DFT results

Calculations on the (0001) surface plane of hexagonal Na3Bi [P63/mmc] (film thickness 9.6 Å) with DFT-LDA yield a calculated minimum direct band gap of 0.178 eV. When Na3Bi (P63/mmc) is measured, the band gap is 0.36 eV (film, 1 layer, 5 K, scanning tunnelling spectroscopy).

With SevenNet-0 (machine-learned potential), we obtain for the (001) surface plane of TiGe2O6 [C2] (film thickness 17.6 Å) a surface energy γ of 0.42 J/m².

With DFT-LDA, we obtain for the (110) surface of SiO2 [C2221] (4.3 Å film) an electron affinity (EA) of 3.15 eV. When SiO2 (amorphous) is measured, the electron affinity is 0.9 eV (298 K).

With GGA-PBEsol, we obtain for Na3LiH8N4 [C2] a mh* (harmonic average over directions) of 3.547 m_e and a highest zone-center phonon frequency of the computed cell of 3384 1/cm.

With GGA-PBEsol, we obtain for the (100) surface plane of Zn3Ge [I4/mmm] (film thickness 8.1 Å) (remark: doubtful) an average DOS within approximately ±0.2 eV of the Fermi level of 0.373 states/eV per atom.

With vdW-DF-cx, we obtain for the (100) surface of Cr2Tl [I4/mmm] (7.6 Å film) (remark: doubtful) a calculated E_gap of 0.00 eV.

Calculations on cubic CaTiO3 [Pm-3m] with PET-OMat-S (machine-learned potential) yield a longitudinal wave velocity of the polycrystalline aggregate of 8.957 km/s, an isotropic aggregate VS of 5.133 km/s and a ΘD (elastic) of 746.6 K. In the lab, CaTiO3 (Pnma) shows a Debye temperature of 750 K. In the lab, CaTiO3 (perovskite, Pnma) shows a longitudinal speed of sound of 8.84 km/s (isotropic aggregate value) and a transverse speed of sound of 5.07 km/s (isotropic aggregate value).

With HSE06+D3(BJ), we obtain for B1 LiCl a calculated minimum direct band gap of 7.997 eV. In the lab, LiCl (Fm-3m) shows a band gap of 9.5 eV (rock-salt, approximate).

With HSE, we obtain for a sheet of BiSbSe3 [R3m] (1 layer) (remark: doubtful) an ionization potential (IP) of 6.08 eV.

With HSE06@PBE, we obtain for a sheet of CdI2-type MgI2 [P-3m1] (2 layers) an ionization potential (IP) of 6.98 eV.

Calculations on a two-dimensional structure of Janus SnSSe (layer count 2) with PBE+D3 yield a mh* (harmonic average over directions) of 0.412 m_e.

Calculations on the (100) surface plane of ordered Mg0.8Zn0.2O [C2/m] (film thickness 4.3 Å) with WC yield an electron affinity (EA) of 3.62 eV.